LDA run on orthorhombic SiP2 (Pnma), sheet, 2 layers finished: ionization potential = 5.84 eV
rev-vdW-DF2 run on 2H-TaS2 (P63/mmc), sheet, 4 layers finished: work function = 6.15 eV [observed: TaS2 (P63/mmc): work function = 5.6 eV]
LDA run on tetragonal Cu4NiPt4(001) (I4/mmm), 7.3 Å thick finished: work function = 5.23 eV
vdW-DF3-opt1 run on Al6As5Sb (Pmm2), Si substituting for Al (site 1 of 4), 1 in 12 (remark: doubtful: it includes the strain energy of another functional's geometry) finished: substitution energy = 1.77 eV
r²SCAN run on Sn4SiGe5 (Cm), neutral Si-on-Ge antisite (site 3 of 5), 30-atom cell finished: density of states within about 0.4 eV of the Fermi level = 0.059 states/eV per atom
HSE12 run on rhombohedral Ge4Se2SnTe3(11-20) (R3m), 8.3 Å thick finished: electron affinity = 3.88 eV
HSE run on monoclinic AgBaTe3V(100) (P2_1/m), 7.8 Å thick finished: largest spin moment on one atom = 2.264 μB
HSE run on tetragonal CeO4Si(100) (I4_1/amd), 10.5 Å thick finished: ionization potential = 8.12 eV